Computed values

Ga₂Mg₃S₆ in R3; HSE06; high-frequency relative permittivity: 4.26; refractive index (RI): 2.06; birefringence: 0.010; sub-gap reflectivity R: 0.121; electronic dipole polarizability: 31.6 Å³ per formula unit
Na2Ca(SO4)2 in C2/c; r²SCAN; high-frequency relative permittivity: 2.37; vibrational part of the static dielectric constant: 4.77; refractive index (RI): 1.54; birefringence: 0.027; sub-gap reflectivity R: 0.045; electronic dipole polarizability: 12.3 Å³ per formula unit; vs measured: refractive index 1.535 (glauberite, single crystal, at 589 nm, optically anisotropic), size of the birefringence 0.021 (glauberite, single crystal, at 589 nm)
V₅La₄Si₄O₂₂ in P-1; r2SCAN+U and HSE06; high-frequency relative permittivity: 4.65; vibrational part of the static dielectric constant: 16.5; refractive index (RI): 2.16; birefringence: 0.335; sub-gap reflectivity R: 0.134; electronic dipole polarizability: 54.6 Å³ per formula unit
LiHSeO3 in P212121; r²SCAN; high-frequency relative permittivity: 2.66; vibrational part of the static dielectric constant: 2.88; refractive index (RI): 1.63; birefringence: 0.080; sub-gap reflectivity R: 0.057; electronic dipole polarizability: 6.28 Å³ per formula unit
ZrP2Se6 in R3; HSE06; high-frequency relative permittivity: 6.94; refractive index (RI): 2.63; birefringence: 0.510; sub-gap reflectivity R: 0.202; electronic dipole polarizability: 38.8 Å³ per formula unit
Ca₂Ge₇O₁₆ in P-4b2; HSE06; high-frequency relative permittivity: 3.17; refractive index (RI): 1.78; birefringence: 0.000; sub-gap reflectivity R: 0.079; electronic dipole polarizability: 30.2 Å³ per formula unit
WVSe₂S₂ in P-6m2; HSE06; high-frequency relative permittivity: 13.1; refractive index (RI): 3.62; birefringence: 1.673; sub-gap reflectivity R: 0.321; electronic dipole polarizability: 22.1 Å³ per formula unit
KAsO₃ (potassium metaarsenate) in P-1; r²SCAN; high-frequency relative permittivity: 2.41; vibrational part of the static dielectric constant: 3.53; refractive index (RI): 1.55; birefringence: 0.045; sub-gap reflectivity R: 0.047; electronic dipole polarizability: 6.71 Å³ per formula unit
Ba3SrIrO6 in R-3c; HSE06; high-frequency relative permittivity: 4.33; refractive index (RI): 2.08; birefringence: 0.033; sub-gap reflectivity R: 0.123; electronic dipole polarizability: 23.2 Å³ per formula unit
Ni₂ZnAgF₈ in C2/m; HSE06; high-frequency relative permittivity: 2.71; refractive index (RI): 1.65; birefringence: 0.139; sub-gap reflectivity R: 0.060; electronic dipole polarizability: 12.6 Å³ per formula unit
TiScSbO₆ in P-31c; r²SCAN; high-frequency relative permittivity: 4.77; vibrational part of the static dielectric constant: 22.8; refractive index (RI): 2.18; birefringence: 0.207; sub-gap reflectivity R: 0.138; electronic dipole polarizability: 13.7 Å³ per formula unit
CaRuO4 in P-1; r2SCAN and HSE06; high-frequency relative permittivity: 4.40; vibrational part of the static dielectric constant: 9.42; refractive index (RI): 2.10; birefringence: 0.223; sub-gap reflectivity R: 0.126; electronic dipole polarizability: 9.72 Å³ per formula unit
CsNiCl₃ (cesium nickel chloride) in P6₃/mmc; HSE06; high-frequency relative permittivity: 3.04; refractive index (RI): 1.74; birefringence: 0.082; sub-gap reflectivity R: 0.073; electronic dipole polarizability: 12.5 Å³ per formula unit; vs measured: refractive index 1.812 (at 589 nm, along c, grain immersion in white light)
HgMg₃Se₄ in P-43m; r2SCAN and r2SCAN+rVV10; high-frequency relative permittivity: 5.33; vibrational part of the static dielectric constant: 3.88; refractive index (RI): 2.31; birefringence: 0.000; sub-gap reflectivity R: 0.156; electronic dipole polarizability: 30.1 Å³ per formula unit
Co3MnS4 in P-43m; HSE06; high-frequency relative permittivity: 6.63; refractive index (RI): 2.58; birefringence: 0.000; sub-gap reflectivity R: 0.194; electronic dipole polarizability: 24.1 Å³ per formula unit
CdSb-type zinc monoarsenide; r²SCAN; high-frequency relative permittivity: 16.5; vibrational part of the static dielectric constant: 6.53; refractive index (RI): 4.06; birefringence: 0.362; sub-gap reflectivity R: 0.366; electronic dipole polarizability: 7.77 Å³ per formula unit